Crystal  Symmetry  System  Theory  Remark  Calculated bandgap energy [eV]  expt.
rhombohedral lanthanum aluminum oxide  -  -  HSE06@PBE  -  5.94  band gap = 5.6 eV (single crystal, optical measurement)
WMoAl10  P312  -1.5% uniaxial strain along [11-20], other dimensions held  DFT (PBE)  -  0.00  -
SrSbSe2H  -  2D slab  DFT (PBEsol)  -  0.00  -
InGaAlSb3  #44  +4.5% shear strain between [010] and [100]  DFT (PBEsol)  doubtful: the gap is so narrow that the bands may be crossed or inverted  0.07  -
tin monocarbide  #186  -  BLYP  -  0.85  -
MgHgSeTe  R3m  -4.5% uniaxial strain along [1-100]  HSE06@PBE  -  0.82  -
NiAl9  #187  -  LAK  -  0.00  -
Si2GeC  P63mc  +4.5% biaxial strain in the (0001) plane, other dimensions held  GFN1-xTB (tight binding)  -  0.00  -